DFT results

Task: estimate the HSE06+D3(BJ) result for AuGaCl4 [#2].
Answer: computed VBM–CBM gap 3.91 eV

Q: What does PBEsol give for Au5Ag4Bi [#156]?
A: The cell volume per atom is 20.4 Å³ per atom.

Task: estimate the HSE06 result for CsLaS2 [#194].
Answer: ΔH_f -2.08 eV/atom

Task: estimate the r2SCAN+D3(BJ) result for C3H3N3S3 [#2] (under 1 GPa).
Answer: lattice parameter b 8.723 Å, unit-cell parameter c 11.17 Å, D_calc 1.945 g/cc, avg. NN distance r_NN 1.265 Å, smallest first-neighbour distance of hydrogen 1.023 Å and longest center-to-vertex distance in the H coordination polyhedron 1.030 Å
When C3H3N3S3 (P-1) is measured, a = 6.969, b = 8.807, c = 11.356 Å (single crystal, 173 K, single-crystal X-ray diffraction, on the paper's own axes).